Simulation summary

Crystal  Space group  Case  Method  Remark  Result  observed
ScCuO2  No. 12  -  GGA-PBEsol  -  cell length a 5.554 angstrom; lattice parameter b 3.207 angstrom; unit-cell parameter c 5.957 angstrom; D_calc 4.627 g/cc; average nearest-neighbor distance ⟨d_NN⟩ 1.890 angstrom; average distance from Sc to its 6 nearest neighbors 2.111 angstrom  -
galena (PbS)  Fm-3m  -  GGA-PBEsol  -  cell length a 5.902 angstrom; D_calc 7.731 g/cc; average nearest-neighbor distance ⟨d_NN⟩ 2.951 angstrom; shortest nearest-neighbor distance 2.951 angstrom  a = 5.936 Å (halite, 298 K), density = 7.6 g/cm³ (rock salt, 300 K)
beta-LiAl  -  In incorporated on the Li sublattice, sublattice concentration 1/16  GGA-PBE  -  cell length a 6.417 angstrom; mean distance between the dopant and its 8 nearest neighbours 2.841 angstrom; relative change in mean atomic volume 3.022 %  -
Zr2PtCu  P4/mmm  -  GGA-PBEsol  -  cell length a 3.311 angstrom; unit-cell parameter c 6.379 angstrom; D_calc 10.48 g/cc; average nearest-neighbor distance ⟨d_NN⟩ 2.823 angstrom; shortest nearest-neighbor distance 2.813 angstrom  -
HfN  P63/mmc  Zr substituting for Hf, under -3% of biaxial strain in the (0001) plane, 12.5% Zr  GGA-PBE  -  cell length a 3.056 angstrom; unit-cell parameter c 5.533 angstrom; mean distance between the dopant and its 6 nearest neighbours 2.258 angstrom; relative change in mean atomic volume 0.155 %  -
Ti5CN4  I4/m  W substituting for Ti (next to 2 C and 4 N), 1 in 15  GGA-PBE  -  cell length a 6.754 angstrom; unit-cell parameter c 4.268 angstrom; mean distance between the dopant and its 6 nearest neighbours 2.151 angstrom; relative change in mean atomic volume 0.330 %  -
B1 PbTe  -  -  GGA-PBEsol  -  cell length a 6.442 angstrom  a = 6.46 Å (cubic, 298 K)
AlVC2  No. 156  -  GGA-PBE  -  cell length a 3.379 angstrom; unit-cell parameter c 9.224 angstrom  -
GeSi5  P3m1  -  GGA-PBE  -  cell length a 3.879 angstrom; unit-cell parameter c 19.24 angstrom  -
AgGaSSe  No. 9  -  GGA-PBEsol  -  cell length a 8.188 angstrom; lattice parameter b 8.208 angstrom; unit-cell parameter c 6.745 angstrom; D_calc 5.269 g/cc; average nearest-neighbor distance ⟨d_NN⟩ 2.383 angstrom; β (conventional cell) 126.6 °  -
CoSO4  Cmcm  -  GGA-PBE  -  cell length a 5.244 angstrom; lattice parameter b 7.991 angstrom; unit-cell parameter c 6.665 angstrom  a = 5.198 Å (298 K, powder X-ray diffraction, on the paper's own axes)
K4CdAs2  No. 166  Ca incorporated on the K sublattice (10-fold site), sublattice concentration 1/16  r²SCAN  -  cell length a 5.754 angstrom; unit-cell parameter c 27.40 angstrom; mean distance between the dopant and its 10 nearest neighbours 3.647 angstrom; relative change in mean atomic volume -2.766 %  -
TaNbAl6  C2/m  -  GGA-PBE  -  cell length a 9.422 angstrom; lattice parameter b 3.854 angstrom; unit-cell parameter c 7.709 angstrom  -
Bi3SbSTe5  No. 1  -  PBE+D3(BJ)  -  cell length a 4.301 angstrom; lattice parameter b 7.414 angstrom; unit-cell parameter c 10.30 angstrom  -
soda niter (NaNO3)  -  Ge incorporated on the N sublattice, dopant: Ge, 12.5%  GGA-PBEsol  -  cell length a 5.179 angstrom; unit-cell parameter c 16.76 angstrom; mean distance between the dopant and its 3 nearest neighbours 1.695 angstrom; relative change in mean atomic volume 3.702 %  -
CaMn2PAs  No. 156  Sr incorporated on the Ca sublattice, sublattice concentration 1/6  DFT-LDA  -  cell length a 3.753 angstrom; unit-cell parameter c 6.799 angstrom; mean distance between the dopant and its 6 nearest neighbours 2.946 angstrom; relative change in mean atomic volume 1.274 %  -
ScIn2AlO6  No. 146  -  GGA-PBEsol  -  cell length a 5.279 angstrom; unit-cell parameter c 14.06 angstrom  -
GaAl5As6  No. 25  Se incorporated on the As sublattice (site 3 of 4), dopant: Se, 4.17%  GGA-PBE  -  cell length a 4.057 angstrom; lattice parameter b 12.22 angstrom; unit-cell parameter c 5.732 angstrom; mean distance between the dopant and its 4 nearest neighbours 2.589 angstrom; relative change in mean atomic volume 0.469 %  -
WSiC2  No. 156  B incorporated on the Si sublattice (site 2 of 2), sublattice concentration 1/8  GGA-PBE  -  cell length a 3.105 angstrom; unit-cell parameter c 11.02 angstrom; mean distance between the dopant and its 4 nearest neighbours 1.766 angstrom; relative change in mean atomic volume -1.861 %  -
C54 TiSi2  Fddd  -  GGA-PBEsol  -  cell length a 4.758 angstrom; lattice parameter b 8.170 angstrom; unit-cell parameter c 8.512 angstrom  a = 4.8, b = 8.268, c = 8.552 Å (diffraction, on the paper's own axes)
Ge2SiN4  No. 122  In incorporated on the Ge sublattice, dopant: In, 25%  GGA-PBEsol  -  cell length a 6.924 angstrom; unit-cell parameter c 6.694 angstrom; mean distance between the dopant and its 4 nearest neighbours 2.038 angstrom; relative change in mean atomic volume 7.024 %  -
PdAuSn8  -  (010) surface slab, thickness: approx. 12 Å, indexing: ordered cell  GGA-PBEsol  -  cell length a 6.433 angstrom; lattice parameter b 6.501 angstrom; average nearest-neighbor distance ⟨d_NN⟩ 2.770 angstrom; geometric thickness (center to center of the outermost atoms) 8.577 angstrom  -
In3Na5O4  No. 25  -  GGA-PBE  -  cell length a 3.551 angstrom; lattice parameter b 7.765 angstrom; unit-cell parameter c 8.158 angstrom  -
NbVN2  No. 25  Ni incorporated on the vanadium sublattice, sublattice concentration 1/8  GGA-PBE  -  cell length a 2.774 angstrom; lattice parameter b 2.879 angstrom; unit-cell parameter c 4.943 angstrom; mean distance between the dopant and its 6 nearest neighbours 2.241 angstrom; relative change in mean atomic volume 0.395 %  -
W4Ge3Si5  No. 8  -  GGA-PBEsol  -  cell length a 8.584 angstrom; lattice parameter b 3.243 angstrom; unit-cell parameter c 12.57 angstrom  -
LaCuSb2  No. 129  -  GGA-PBE  -  cell length a 4.404 angstrom; unit-cell parameter c 10.39 angstrom; D_calc 7.350 g/cc; average nearest-neighbor distance ⟨d_NN⟩ 2.943 angstrom; shortest nearest-neighbor distance 2.687 angstrom  a = 4.367, c = 10.373 Å (295 K, powder XRD with Si standard)
Cu3Al5  No. 25  -  GGA-PBE  -  cell length a 3.793 angstrom; lattice parameter b 5.604 angstrom; unit-cell parameter c 5.435 angstrom  -
CdGeBi2  P-4m2  -  DFT-LDA  doubtful: the k-mesh, or the interpolation on it, may be too coarse  cell length a 4.373 angstrom; unit-cell parameter c 5.576 angstrom  -
TiSn2Se6  No. 12  -  PBE+D3(BJ)  -  cell length a 19.88 angstrom; lattice parameter b 3.728 angstrom; unit-cell parameter c 5.828 angstrom; D_calc 5.836 g/cc; average nearest-neighbor distance ⟨d_NN⟩ 2.638 angstrom; β (conventional cell) 90.63 °  -
ZrCuSi2  No. 129  Ge incorporated on the Si sublattice (8-fold site), sublattice concentration 1/16  GGA-PBEsol  -  cell length a 3.676 angstrom; unit-cell parameter c 8.975 angstrom; mean distance between the dopant and its 8 nearest neighbours 2.725 angstrom; relative change in mean atomic volume 0.457 %  -
BaSrZrGeO6  No. 216  -  r²SCAN  -  cell length a 8.016 angstrom  -
HfTiMo2Si4  No. 25  Ge incorporated on the Si sublattice (next to 2 Hf, 3 Mo, 6 Si and 1 Ti), dopant: Ge, 25%  GGA-PBE  -  cell length a 3.058 angstrom; lattice parameter b 7.922 angstrom; unit-cell parameter c 5.288 angstrom; mean distance between the dopant and its 12 nearest neighbours 2.887 angstrom; relative change in mean atomic volume 1.838 %  -